First-principles data

hexagonal TiTaAl [P6₃/mmc]
functional: r²SCAN
bulk modulus: 156 GPa

Ir5Au [Cmmm]
functional: LDA
theoretical band gap: 0.0 eV

monoclinic Ti₂PdNiSi₄ [Pm]
functional: r²SCAN
formation energy: -0.4 eV per atom

orthorhombic IrPb [Cmcm]
functional: SOGGA
volume: 20 Å³ per atom
lab value: IrPb (P63/mmc): volume 19.21 Å³/atom (diffraction)

triclinic AlSe₂ [P1]
functional: SevenNet-0 (machine-learned potential)
remark: doubtful: it includes the strain energy of another functional's geometry
formation energy: -0.6 eV per atom

trigonal Pb₃S₂Te [P3̄m1], ordering with P3m1 symmetry, 17% of pairs unlike
functional: HSE06
density: 7.758 g/cm³
mean distance to the nearest neighbour: 3.055 Å
lattice constant a: 4.344 Å
lattice constant c: 21.30 Å

trigonal Si₅Ge₆C [P3m1], +1.5% [0001] uniaxial strain
functional: r²SCAN
energy relative to the unstrained cell: 2.654 meV/atom
uniaxial stress, positive in tension: 2.863 GPa

rhombohedral CoNi₃GeSi₃ [R3], biaxially strained by +1.5% in the (0001) plane
functional: r²SCAN
volume: 11 Å³ per atom